r2SCAN+SOC predicts that Al1 Zn4 Zr5 (P4/mmm) has a formation energy of -0.34 eV/atom. hybrid DFT (HSE06) predicts that AgSnTlS3 (Cmcm) (+0.8% biaxial strain in the (001) plane) has an onset of strong absorption (10 per μm) of 2.118 eV, a reflectance at 589 nm of 34.12 %, a refractive index at 589 nm of 3.750, a refractive index at 193 nm of 1.526 and an extinction coefficient at 193 nm of 1.905. DFT (PBEsol) gives Ag1 Ba2 Co1 N1 (P4/mmm) a density of states within about 0.2 eV of the Fermi level of 0.455 states/eV per atom, a shear modulus (Hill average) of 31.20 GPa, a Young's modulus (Hill average) of 80.42 GPa, an elastic constant C11 of 107.5 GPa, an elastic constant C12 of 24.79 GPa and an elastic constant C13 of 24.23 GPa. PET-OMat-S (machine-learned potential) gives Mn1 Ti4 (I4/m) a volume of 15.7 Å³/atom. PET-MAD-S 1.6 (machine-learned potential) gives Ag1 Au1 Zn2 (P4/mmm) an elastic constant C44 of 54.11 GPa and a Poisson's ratio (Hill average) of 0.395. r2SCAN+D3(BJ) gives C6H6O7 (P2_12_12_1) (at a pressure of 2 GPa) a lattice constant a of 6.082 Å, a lattice constant b of 8.105 Å, a lattice constant c of 13.08 Å, a density of 1.958 g/cm³, a mean distance to the nearest neighbour of 1.129 Å and a shortest distance from O to its first shell of neighbours of 0.987 Å. Experimentally, C6H6O7 (P212121) has a = 6.266, b = 8.659, c = 13.504 Å (292 K, diffraction, on the paper's own axes). DFT (PBEsol) predicts that Al2 As2 In3 P3 (R3m) has a computed band gap of 0.63 eV. BLYP predicts that Br1 Ca2 N2 (C2/c) (cell parameters taken from Ca2N2I) has a density of states within about 0.2 eV of the Fermi level of 0.417 states/eV per atom. DFT (r2SCAN) gives Co1 Fe1 Mn2 Ni2 (P3m1) a formation energy of -0.09 eV/atom. HSE06+D3 gives As1 I1 Te1 (P2_1/m) (+1.2% (100) biaxial strain) a volume of 33.6 Å³/atom. WC gives CoCuInSb (P2/m) (+0.8% uniaxial strain along [010]) a density of states within about 0.2 eV of the Fermi level of 0.537 states/eV per atom. GFN1-xTB (tight binding) gives Al3 Ga1 P3 Sb1 (R3m) (remark: without LO-TO splitting) a highest zone-center phonon frequency of 382 cm-1. hybrid DFT (HSE06) predicts that UGe2 (Cmmm) has a net magnetic moment of 0.64 μB/atom. When it is measured, the saturation moment per atom is 0.4667 μB (orthorhombic, ferromagnetic). TPSS predicts that F3 Hg1 K1 (Pm-3m) has a volume of 19.3 Å³/atom. Experimentally, F3 Hg1 K1 (Cmmm) has a volume of 17.15 Å³/atom (diffraction). SevenNet-0 (machine-learned potential) gives Co2 In1 Nb2 (P4/mbm) (-1.5% uniaxial deformation along [100]) an energy relative to the unstrained cell of 1.247 meV/atom and a uniaxial stress, positive in tension of -1.735 GPa. r2SCAN+D3(BJ) gives CH3SnNO (Pnma) a formation energy of -0.16 eV/atom. PBEsol+U gives cubic lanthanum orthoferrite a density of states within about 0.2 eV of the Fermi level of 0.102 states/eV per atom, a spin polarisation near the Fermi level of -12.62 %, a largest spin moment on one atom of 4.068 μB and an energy relative to the P4/mbm structure of 61.11 meV/atom. Measurements on LaFeO3 (Pnma) find an ordered moment of 4.6 μB (for Fe). PET-OMat-S (machine-learned potential) gives Fe2 Mn1 Ni8 (C2/m) (+2.4% uniaxial deformation along [100]) a volume of 11.2 Å³/atom. HSE06+D3 predicts that C16H11ISe (P1) has a computed smallest direct gap of 1.940 eV. DFT (r2SCAN) gives Ba2 Cu2 Se1 Te2 (C2/m) a formation energy of -1.23 eV/atom. hybrid DFT (HSE06) predicts that Cd1 Hg1 O7 Zn5 (R3m) (remark: doubtful: it includes the strain energy of another functional's geometry) has a formation energy of -1.22 eV/atom. MACE-MPA-0 (machine-learned potential) gives NiAu (Pm-3m) a volume of 14.5 Å³/atom. hybrid DFT (HSE06) predicts that Fe3 Ge1 Mn2 (P6_3/mmc) has a net magnetic moment of 2.77 μB/atom. PET-MAD-S 1.6 (machine-learned potential) gives Ag3Cu7 (C2/m) a shear modulus (Hill average) of 42.96 GPa, a Young's modulus (Hill average) of 115.0 GPa, a Poisson's ratio (Hill average) of 0.339, a longitudinal speed of sound in a polycrystal of 4.285 km/s, a transverse speed of sound in a polycrystal of 2.115 km/s and an elastic Debye temperature of 298.5 K. DFT (r2SCAN) predicts that B1 Ru6 Sc1 Ti1 (I-4m2) has a reflectance at 589 nm of 64.20 %, an extinction coefficient at 589 nm of 4.468, a refractive index at 193 nm of 1.150 and an extinction coefficient at 193 nm of 2.306. hybrid DFT (HSE06) gives Au4 Sn1 (I4/m) a computed band gap of 0.00 eV. vdW-DF2 predicts that Ir1 O1 Sr6 (P-31m) (-0.8% uniaxial deformation along [0001]) has a volume of 39.4 Å³/atom. SCAN gives As2 Be1 Ge1 Na2 (P3m1) a computed smallest direct gap of 1.404 eV. DFT (PBEsol) predicts that Bi2 Fe1 O9 Sr3 (P-3m1) has a density of states within about 0.4 eV of the Fermi level of 0.279 states/eV per atom, a spin polarisation near the Fermi level of -57.61 % and a largest spin moment on one atom of 2.672 μB. DFT (PBEsol) predicts that a sheet of SnS2 has an ionization energy of 6.75 eV. hybrid DFT (HSE06) gives O1 Pb5 Se5 (C2/m) a density of states within about 0.4 eV of the Fermi level of 0.334 states/eV per atom. r2SCAN+D3(BJ) gives C6H6In2F2O4 (P-1) a mean electron effective mass of 0.97 m_e.